Simulation summary

TaNi<sub>2</sub>Ga (space group P4/mmm, #123)
functional: DFT (PBEsol)
volume: 13 Å³ per atom
lab value: TaNi2Ga (Fm-3m): volume = 13.05 Å³/atom (diffraction)